{"formula": "Cu3Al2Co2", "sg": "I4mm", "xc": "PET-OMat-S (machine-learned potential)", "atomic volume [A^3/atom]": 12}
{"formula": "CuPt7", "sg": "Fm-3m", "case": "at 5 GPa", "xc": "PET-OMAD-S (machine-learned potential)", "atomic volume [A^3/atom]": 14, "experimental value": "CuPt7 (Fm-3m) at ambient pressure: volume 14.77 Å³/atom (diffraction)"}
{"formula": "Ga2Cu2La", "sg": "P4/nmm", "xc": "HSE12", "atomic volume [A^3/atom]": 19}
{"formula": "Zn3CdSe3Te", "sg": "R3m", "xc": "Stillinger-Weber (force field)", "atomic volume [A^3/atom]": 25}
{"formula": "Sc2Sr4C", "sg": "I4_1/amd", "case": "at 4.5 GPa", "xc": "PBEsol", "atomic volume [A^3/atom]": 29}
{"formula": "BaCdO2", "sg": "P4/nmm", "xc": "r2SCAN", "atomic volume [A^3/atom]": 18, "experimental value": "BaCdO2 (Pnma): volume 16.86 Å³/atom (diffraction)"}
{"formula": "RuIn3", "sg": "P42/mnm", "xc": "PBEsol", "atomic volume [A^3/atom]": 22}
{"formula": "ScCsS2", "sg": "P6_3/mmc", "xc": "vdW-DF3-opt2", "atomic volume [A^3/atom]": 25}
{"formula": "Ga3AlNBi3", "sg": "Pmm2", "xc": "r2SCAN", "atomic volume [A^3/atom]": 25}
{"formula": "Au2Sr2PAs", "sg": "P-6m2", "case": "+2.4% uniaxial strain along [11-20]", "xc": "rSCAN", "atomic volume [A^3/atom]": 24}
{"formula": "Ga2HgCoSr", "sg": "P4/mmm", "xc": "PBEsol", "atomic volume [A^3/atom]": 21}
{"formula": "Pd2PtCoSi5", "sg": "P3m1", "case": "+1.5% uniaxial strain along [0001]", "xc": "HSE06", "atomic volume [A^3/atom]": 15}
{"formula": "LiAg3HfTe4", "sg": "P-43m", "xc": "PET-MAD-S 1.6 (machine-learned potential)", "atomic volume [A^3/atom]": 31}
{"formula": "AlAuNd", "sg": "P-62m", "xc": "PET-OMat-S (machine-learned potential)", "atomic volume [A^3/atom]": 23}
{"formula": "ordered Sn2.5Ge0.5C2", "sg": "Cm", "xc": "r2SCAN", "atomic volume [A^3/atom]": 18}
{"formula": "Hg3BeS4", "sg": "R3m", "xc": "r2SCAN", "atomic volume [A^3/atom]": 23}